Calculations on Sr2CrVO6 (Fm-3m) with PET-OMat-S (machine-learned potential) yield a volume of 11.9 Å³ per atom.
With PET-OMAD-S (machine-learned potential), we obtain for Ga2TeSe (Fmmm) a lowest optical phonon at the zone centre (negative if imaginary) of -44.27 cm⁻¹.
With DFT-PBEsol, we obtain for MoCr₂CN₂ (No. 38) (at 4 GPa) a lattice constant a of 2.655 Å, a lattice constant b of 2.733 Å, a lattice constant c of 14.10 Å, a density of 7.791 g/cm³, a mean distance to the nearest neighbour of 2.040 Å and a shortest distance from N to its first shell of neighbours of 2.028 Å.
Calculations on Zn₃Mg₃S₅Se (No. 156) with PET-MAD-S 1.6 (machine-learned potential) yield an elastic constant C44 of 20.73 GPa, a Poisson's ratio (Hill average) of 0.324, a longitudinal speed of sound in a polycrystal of 5.467 km/s, a transverse speed of sound in a polycrystal of 2.791 km/s and an elastic Debye temperature of 334.1 K.
With DFT-r2SCAN, we obtain for C14 Cr₂Ti a formation energy of 0.10 eV per atom.
With PBE0@PBE, we obtain for BaSrHf2O6 (P4/mmm) (+1% uniaxial strain along [001]) a calculated band gap of 6.11 eV.
With DFT-PBEsol, we obtain for InGaAl2P4 (P3m1) (+3% biaxial strain in the (0001) plane, other dimensions held) an energy relative to the unstrained cell of 21.67 meV/atom and a mean in-plane stress, positive in tension of 5.101 GPa.
With DFT (LDA), we obtain for yttrium orthoferrite (No. 194) (+3% equibiaxial strain in (0001)) (remark: not the ground state; doubtful) a volume of 11.9 Å³ per atom. Measurements on unstrained YFeO3 (Pnma) find a volume of 11.19 Å³/atom (diffraction).
Calculations on an isolated sheet of CuAuO₄F₂ with LDA+U yield an electron affinity of 6.28 eV.
Calculations on WSSe (No. 6) (-1.2% equibiaxial strain in (001)) with GFN1-xTB (tight binding) yield a volume of 17.5 Å³ per atom.
Calculations on ordered CaI₀.₂₅Br₁.₇₅ (No. 8) with DFT-r2SCAN yield a lattice constant a of 13.33 Å, a lattice constant b of 8.752 Å, a lattice constant c of 9.554 Å, a density of 3.431 g/cm³, a mean distance to the nearest neighbour of 2.915 Å and a β of the conventional cell of 132.7 °.
With r²SCAN+rVV10, we obtain for ScAuZn intermetallic (No. 63) a formation energy of -0.67 eV per atom.
With DFT-PBE, we obtain for Ga₂MgN₂F₂ (No. 216) a volume of 12.6 Å³ per atom.
With DFT-PBE, we obtain for Fe₄CoPt₃ intermetallic (No. 139) a volume of 13.4 Å³ per atom.
Calculations on Zr₄C₃N (No. 166) (-2.25% (0001) biaxial strain, out-of-plane dimension fixed) with revTPSS yield a density of states within about 0.2 eV of the Fermi level of 0.177 states/eV per atom.
With DFT-PBEsol, we obtain for sodium selenite (No. 150) (+2.25% (0001) biaxial strain, out-of-plane dimension fixed) a mean electron effective mass of 1.15 electron masses.